r2SCAN gives TiGeSe (space group No. 129) (on the lattice of HfGeSe) a theoretical band gap of 0.00 eV.
PBEsol+DMFT gives WPd4 (space group No. 87) a theoretical band gap of 0.00 eV.
r²SCAN+D3(BJ) gives C2H7N3Se2 (space group No. 2) an effective mass of electrons of 1.49 m0.
PET-MAD-S 1.6 (machine-learned potential) gives Sc2AgCu2 (space group No. 139) an enthalpy of formation of -0.26 eV atom⁻¹.
PBEsol gives triiron boride (space group No. 121) (+3% biaxial strain in the (001) plane) a theoretical band gap of 0.00 eV.
PBEsol predicts that spinel zinc gallate (space group No. 227) (+0.5% biaxial strain in the (001) plane) has an energy relative to the unstrained structure of 0.309 meV atom⁻¹ and an avg. in-plane stress (+ = tension) of 1.115 GPa.
PBEsol gives MnFe4Pt3 (space group No. 6) (+1% biaxial strain in the (001) plane) a theoretical band gap of 0.00 eV.
PET-OMat-S (machine-learned potential) predicts that Ni2AgS4 (space group No. 10) (-0.8% biaxial strain in the (001) plane) has an energy relative to the unstrained structure of 0.938 meV atom⁻¹ and an avg. in-plane stress (+ = tension) of -1.028 GPa.
PBEsol gives fluorite americium dioxide (+0.75% biaxial strain in the (001) plane) a theoretical density of 11.96 g/cm^3, a nearest-neighbor distance averaged over all atoms of 2.315 Å, a distance from oxygen to the closest atom in its first coordination shell of 2.315 Å, a maximum first-shell bond length around oxygen of 2.315 Å and a strain perpendicular to the (001) plane of -0.501 %. Measurements on unstrained AmO2 (Fm-3m) find a density of 11.68 g/cm³.
PBEsol gives BaSrHf2O6 (space group No. 123) an atomic volume of 14.0 Å³ per atom.
r2SCAN predicts that TiZrCN (space group No. 123) has a lowest ω_opt(Γ) (< 0 if imaginary) of 245.1 cm-1.
SevenNet-l3i5 (machine-learned potential) predicts that Au2Ag2Ga (space group No. 127) has an atomic volume of 19.3 Å³ per atom.
OFR2 gives Ca2Rh (space group I4/mcm) a D(E) averaged from about 0.2 eV below to about 0.2 eV above E_F of 0.576 states/eV per atom.
PET-MAD-S 1.6 (machine-learned potential) gives Ge7Si5 (space group No. 6) a lowest ω_opt(Γ) (< 0 if imaginary) of 64.18 cm-1.
PET-OMAD-S (machine-learned potential) gives YScTe4 (space group No. 12) an atomic volume of 27.6 Å³ per atom.
HSE06 predicts that Hg4ZnSeTe4 (space group No. 160) (+0.5% uniaxial strain along [0001]) has a theoretical band gap of 0.00 eV.
r2SCAN gives CdS (space group R3m) (-1.5% uniaxial strain along [1-100]) an effective mass of electrons of 0.16 m0. As measured, unstrained CdS (phase not stated) has an electron mass of 0.2 m_e (isotropic).
bond-order (force field) gives Cd3Zn2Te5 (space group No. 8) (+0.8% biaxial strain in the (100) plane) an energy relative to the unstrained structure of 0.933 meV atom⁻¹ and an avg. in-plane stress (+ = tension) of 0.597 GPa.
r2SCAN gives HfPtGe (space group No. 62) (+1.5% biaxial strain in the (010) plane, other dimensions held) a nearest-neighbor distance averaged over all atoms of 2.618 Å, a distance from hafnium to the closest atom in its first coordination shell of 2.777 Å and a maximum first-shell bond length around hafnium of 3.526 Å.
r2SCAN gives tin dioxide (space group No. 40) an atomic volume of 22.7 Å³ per atom. In the lab, SnO2 (P42/mnm) shows a volume of 11.92 Å³/atom (diffraction).
HSE06 predicts that ferroelectric orthorhombic zirconia (+1.5% biaxial strain in the (010) plane) (remark: doubtful) has an effective mass of electrons of 1.23 m0.
r2SCAN predicts that TaNb5C3Te6 (space group No. 8) (remark: doubtful: it includes the strain energy of another functional's geometry) has an enthalpy of formation of -0.60 eV atom⁻¹.
r²SCAN+rVV10 gives MgZnO2 (space group No. 8) (+0.8% biaxial strain in the (001) plane) a theoretical band gap of 2.31 eV. In experiments on Mg0.5Zn0.5O (alloy), the band gap is 4.5 eV (film).
HSE06 gives Cr2Cu5Ni (space group I4/mmm) (on the lattice of Cr2Co5Ni) a theoretical band gap of 0.00 eV.
HSE06+D3 gives C8H10 (space group No. 14) (at 4 GPa) a theoretical band gap of 4.94 eV.
PBEsol gives Ru5InAl4 (space group No. 123) a theoretical density of 8.749 g/cm^3, a nearest-neighbor distance averaged over all atoms of 2.601 Å, a cell parameter a of 3.011 Å, a lattice parameter c of 15.24 Å and a mean radius of the first coordination shell around the ruthenium site of 2.695 Å.
PBEsol predicts that ilmenite zinc metastannate (+0.75% shear strain between [11-20] and [0001]) has a theoretical band gap of 1.47 eV. Experiment gives unstrained ZnSnO3 (R-3) an optical gap of 3.7 eV (at an unstated temperature, by optical absorption).
PBEsol gives sodium hexafluoroaluminate (space group No. 139) (at 15 GPa) an atomic volume of 11.7 Å³ per atom. Experimentally, Na3AlF6 (P21/c) at ambient pressure has a volume of 11.75 Å³/atom (diffraction).
HSE06+D3(BJ) predicts that C20F14N4 (space group P-1) (at 3 GPa) has a theoretical direct gap E_g,dir of 2.398 eV and a direction-averaged hole mass m_h (harmonic mean) of 4.103 m0.
r²SCAN+rVV10 predicts that C6H2F4O2 (space group No. 14) (at 1 GPa) (remark: doubtful) has a direction-averaged hole mass m_h (harmonic mean) of 6.556 m0.
r2SCAN predicts that Pb5ZnSTe5 (space group No. 156) has a theoretical density of 6.028 g/cm^3, a nearest-neighbor distance averaged over all atoms of 2.903 Å, a cell parameter a of 4.372 Å, a lattice parameter c of 29.48 Å and a mean Pb-site bond distance (CN = 4) of 3.138 Å.
r²SCAN+D3(BJ) predicts that Mg2TeCl2 (space group No. 164) has a theoretical density of 3.445 g/cm^3, a nearest-neighbor distance averaged over all atoms of 2.638 Å, a cell parameter a of 3.911 Å, a lattice parameter c of 8.992 Å and a mean Mg-site bond distance (CN = 7) of 2.898 Å.